formula & space group & case & functional & result & expt. \\
\hline
hexagonal Ta$_3$Nb$_2$N$_5$ & P-6m2 & - & SevenNet-0 (machine-learned potential) & volume 11 Å³ per atom & - \\
Pb3ZnSn2S6 & C2/m & on the lattice of Pb3CdSn2S6 & PBEsol & average nearest-neighbor distance ⟨d$_{NN}$⟩ 2.660 Å; ⟨d⟩ from the Zn site to its 6 NNs 2.652 Å & - \\
orthorhombic Sc$_2$Se$_3$ (scandium(III) selenide) & Pnma & - & SevenNet-0 (machine-learned potential) & frequency of the lowest Γ-point optical mode (negative values denote imaginary frequencies) 33.90 cm-1 & - \\
rhombohedral Ti$_2$V$_3$Mn & R-3m & - & MACE-MPA-0 (machine-learned potential) & frequency of the lowest Γ-point optical mode (negative values denote imaginary frequencies) 122.8 cm-1 & - \\
hexagonal LiO (lithium peroxide) & P-6m2 & - & r2SCAN & volume 8 Å³ per atom & LiO (P63/mmc): volume 8.37 Å³/atom (diffraction) \\
trigonal PbGe$_5$Si$_2$ & P3m1 & - & r2SCAN & volume 24 Å³ per atom & - \\
CoSn & P63/mmc & - & HSE06 & heat of formation 0.3 eV per atom & CoSn (P6/mmm): formation enthalpy -7 kcal/mol (298 K) \\
monoclinic PtCo$_4$Pd & P2/m & keeping the MnCo$_4$Pd lattice & LDA & magnetic moment 1.2 μB per atom & - \\